DFT results

trigonal RbKNaSb [P3̄m1, no. 164] by DFT (r2SCAN) → atomic volume 39 A^3/atom
tetragonal Pd₆AuCu [P4/mmm, no. 123], uniaxial [001] strain of -2.4% by DFT (r2SCAN) → atomic volume 15 A^3/atom
MoRh3Al2 [P4/mmm], -0.75% uniaxial strain along [001] by hybrid DFT (HSE06) → atomic volume 13 A^3/atom
tetragonal UNi₂Si₂ [I4/mmm, no. 139] by DFT-PBEsol → atomic volume 14 A^3/atom; vs measured: volume 15.01 Å³/atom (diffraction)
orthorhombic Cd₄SSe₂Te [Amm2, no. 38], under 2 GPa by Stillinger-Weber (force field) → atomic volume 27 A^3/atom
tetragonal Li₄UO₅ [I4/m, no. 87] by r²SCAN+rVV10+SOC → atomic volume 10 A^3/atom
monoclinic Na₃SiTe₃ [C2/m, no. 12] by DFT-PBEsol → atomic volume 30 A^3/atom; vs measured: Na3SiTe3 (P21/c): volume 30.87 Å³/atom (diffraction)
cubic Ca₃WO₆ [Fm3̄m, no. 225], under 3 GPa by DFT-PBEsol → atomic volume 13 A^3/atom; vs measured: Ca3WO6 (P21/c) at ambient pressure: volume 12.91 Å³/atom (diffraction)
monoclinic Al₂Te₂ClBr [Cm, no. 8] by r²SCAN+D3(BJ) → atomic volume 32 A^3/atom
hexagonal Pd₂AgCu₂In [P6̄m2, no. 187] by DFT-PBEsol → atomic volume 15 A^3/atom
monoclinic InCu₃Se₂ [C2/m, no. 12] by MACE-MPA-0 (machine-learned potential) → atomic volume 20 A^3/atom
rhombohedral CdCN₂ [R3̄m, no. 166], -0.8% (0001) biaxial strain by DFT-PBEsol → atomic volume 13 A^3/atom; vs measured: unstrained CdCN2 (R-3m): volume 13.10 Å³/atom (diffraction)
zeta-FeZn₁₃, -1.2% (001) biaxial strain by DFT (r2SCAN) → atomic volume 14 A^3/atom; vs measured: unstrained FeZn13 (C2/m): volume 14.66 Å³/atom (293 K, diffraction)
hexagonal Nb₄Ga₃ [P6/mmm, no. 191], uniaxial [11̄00] strain of +1% by SG4 → atomic volume 16 A^3/atom
monoclinic In₂O₃ [C2/m, no. 12] by MACE-MPA-0 (machine-learned potential) → atomic volume 13 A^3/atom; vs measured: In2O3 (R-3c): volume 12.61 Å³/atom (diffraction)
tetragonal NaNbO₃ [P4mm, no. 99] by rSCAN → atomic volume 13 A^3/atom; vs measured: NaNbO3 (Pbcm): volume 11.89 Å³/atom (diffraction)
trigonal HfZrSe₂Te₂ [P3̄m1, no. 164], -1% (0001) biaxial strain by rev-vdW-DF2 → atomic volume 27 A^3/atom
V3Cu [Pm-3m] by DFT (r2SCAN) → atomic volume 13 A^3/atom
beta-SrSi2 [I41/amd] by DFT-PBEsol → atomic volume 22 A^3/atom; vs measured: volume 22.63 Å³/atom (diffraction)
tetragonal Ta₄Pt₅Pd [P4/mmm, no. 123] by DFT (r2SCAN) → atomic volume 16 A^3/atom
cubic RuSe₂ by r²SCAN+D3(BJ) → atomic volume 17 A^3/atom; vs measured: volume 17.42 Å³/atom (diffraction)
LiCo2SbSe4 [I-42m], -1.5% biaxial strain in the (001) plane by DFT-PBEsol → atomic volume 22 A^3/atom
tetragonal TeO₂Br₂ [P4/mmm, no. 123] by DFT (r2SCAN) → atomic volume 24 A^3/atom
dimorphite (As₄S₃), +0.5% (001) biaxial strain by SevenNet-0+D3(BJ) (machine-learned potential) (remark: doubtful: it relaxed to a cell whose proportions differ from the given one's by over 8%) → atomic volume 24 A^3/atom; vs measured: unstrained As4S3 (Pnma): volume 26.28 Å³/atom (diffraction)